{"formula": "MoBeB", "sg": "P-6m2", "xc": "DFT-r2SCAN", "r2SCAN electron-phonon resistivity at 300 K in the lowest-resistivity direction [μΩ cm]": 6.50, "resistivity anisotropy ρ_max/ρ_min (r2SCAN)": 1.6, "ρ_ph(77 K) from Ziman's formula with r2SCAN [μΩ cm]": 0.70, "temperature coefficient of resistivity (TCR) due to electron-phonon scattering at 300 K, calculated with r2SCAN [% per K]": 0.436, "r2SCAN Drude scattering time τ at 300 K [fs]": 15.8, "r2SCAN plasma frequency [eV]": 5.98}
{"formula": "AlB2P3O12", "sg": "P1", "xc": "DFT-r2SCAN", "optical permittivity ε_opt": 2.16, "minimum optical phonon frequency at q = 0 [1/cm]": 56, "maximum phonon frequency ω_max at Γ (with NAC) [1/cm]": 1301}
{"formula": "SnCl2·H2O", "sg": "P2_12_12_1", "xc": "r2SCAN+rVV10", "calculated band gap [eV]": 3.67}
{"formula": "CdTl3Bi", "sg": "I4mm", "xc": "PBEsol, Reuss's bound at 300 K", "bulk modulus in the Reuss approximation at 300 K calculated with the PBEsol functional [GPa]": 32.5}
{"formula": "BaCo2Ge2O7", "sg": "Pnma", "xc": "DFT-r2SCAN", "calculated density [g/cm^3]": 4.99, "energy relative to the most stable decomposition products [meV atom⁻¹]": 76, "cohesive energy per atom [eV atom⁻¹]": 5.09}
{"formula": "LaAu2ThN2", "sg": "P4mm", "xc": "DFT-r2SCAN", "magnetic moment [Bohr magnetons per atom]": 0.00}
{"formula": "t-lanthanum niobate", "xc": "PBE0", "atomic volume [Å^3/atom]": 14.1, "measured": "LaNbO4 (C2/c): volume = 13.95 Å³/atom (diffraction)"}
{"formula": "Na2PdTe2", "sg": "Cmc2_1", "xc": "DFT-r2SCAN", "calculated density [g/cm^3]": 4.92, "energy relative to the most stable decomposition products [meV atom⁻¹]": 15, "cohesive energy per atom [eV atom⁻¹]": 2.97}
{"formula": "tantalum phosphide", "sg": "P-6m2", "xc": "phonons alone in PBEsol, at 300 K, with spin-orbit coupling", "electron-phonon resistivity at 300 K (SOC included) [μΩ cm]": 26.86, "electron MFP at 300 K, SOC included [nm]": 27.6}
{"formula": "ScNb3C4", "sg": "Pm-3m", "xc": "DFT-r2SCAN", "atomic volume [Å^3/atom]": 11.4}
{"formula": "trigonal LN", "xc": "DFT-r2SCAN", "E_f [eV atom⁻¹]": -2.80, "measured": "formation enthalpy = -1338 kJ/mol"}
{"formula": "CsAu3", "sg": "P63/mmc", "xc": "DFT-PBEsol", "magnetic moment [Bohr magnetons per atom]": 0.00}
{"formula": "ordered K1.5Li0.5TiO3", "sg": "C2/m", "xc": "DFT-HSE06", "atomic volume [Å^3/atom]": 12.3}
{"formula": "NaTl3Te4", "sg": "I422", "xc": "r2SCAN+rVV10", "atomic volume [Å^3/atom]": 32.0}
{"formula": "lanthanum tantalate", "sg": "Cmc2_1", "xc": "DFT-r2SCAN", "E_f [eV atom⁻¹]": -3.52}
{"formula": "LaBr4O2(ClO2)", "sg": "P1", "xc": "DFT-HSE06", "calculated band gap [eV]": 2.33}
{"formula": "Ca3In2N4", "sg": "C2/c", "xc": "DFT-r2SCAN", "calculated band gap [eV]": 1.34}
{"formula": "RbCu3Br2Cl2", "sg": "C2", "xc": "DFT-r2SCAN", "E_f [eV atom⁻¹]": -0.87}
{"formula": "Ti3GeN2", "sg": "R3m", "xc": "DFT-r2SCAN", "ρ(300 K) [μΩ cm]": 48.1}
{"formula": "ZrAu", "sg": "Pm-3m", "xc": "DFT-PBEsol", "magnetic moment [Bohr magnetons per atom]": 0.00}
{"formula": "Ca3PbS4", "sg": "R-3m", "xc": "a calculation of effective masses (r2SCAN on HSE06's structure, without spin-orbit coupling)", "direction-averaged hole mass [m0]": 0.67, "electron effective mass for density of states calculations [m0]": 1.595, "electron effective mass in the lightest direction [m0]": 0.514, "heaviest principal electron mass [m0]": 1.353, "energy of the next band above the CBM at the same k-point, relative to the CBM [eV]": 0.33, "hole DOS mass [m0]": 0.643}
{"formula": "MoSe", "sg": "P6_3/m", "xc": "r2SCAN+rVV10", "E_f [eV atom⁻¹]": -0.47, "measured": "Mo6Se6 (phase not stated): formation enthalpy = -478.4 kJ/mol, or -0.4132 eV/atom (298 K, fluorine combustion calorimetry)"}
{"formula": "LiBa4Au2", "sg": "R-3m", "xc": "DFT-r2SCAN", "calculated density [g/cm^3]": 4.76, "cohesive energy per atom [eV atom⁻¹]": 2.79}
{"formula": "ZnBr3Cl", "sg": "C2/c", "xc": "DFT-r2SCAN", "optical permittivity ε_opt": 3.92}
{"formula": "sodium hexafluorobismuthate", "sg": "R-3", "xc": "DFT-r2SCAN", "atomic volume [Å^3/atom]": 15.6, "measured": "volume = 16.36 Å³/atom (diffraction)"}
{"formula": "ZnIBr2Cl", "sg": "C2/c", "xc": "r2SCAN+rVV10", "calculated density [g/cm^3]": 3.92, "energy relative to the most stable decomposition products [meV atom⁻¹]": 33, "cohesive energy per atom [eV atom⁻¹]": 2.18}
{"formula": "Ba4ZrB9N9F12", "sg": "C2", "xc": "r2SCAN, static, by perturbation theory", "static Kurtz–Perry effective NLO coefficient d_KP [pm/V]": 3.64, "maximum static SHG coefficient for parallel polarizations [pm/V]": 5.30}
{"formula": "NiRhH2", "sg": "R-3m", "xc": "DFT-r2SCAN", "atomic volume [Å^3/atom]": 7.2}
{"formula": "RbAsSe2", "sg": "Cc", "xc": "r2SCAN+rVV10", "calculated minimum direct band gap [eV]": 2.47}
{"formula": "KSbP2S6", "sg": "P2_1", "xc": "r2SCAN+rVV10", "atomic volume [Å^3/atom]": 24.4, "measured": "volume = 24.63 Å³/atom (293 K, diffraction)"}
{"formula": "LaZnPO", "sg": "R-3m", "xc": "DD-RSH-CAM with spin-orbit coupling", "calculated smallest vertical gap relative to the band gap E_g, both from DD-RSH-CAM [eV]": 0.02}
{"formula": "defect chalcopyrite HgGa2Te4", "sg": "I-4", "xc": "r2SCAN+rVV10", "atomic volume [Å^3/atom]": 31.8}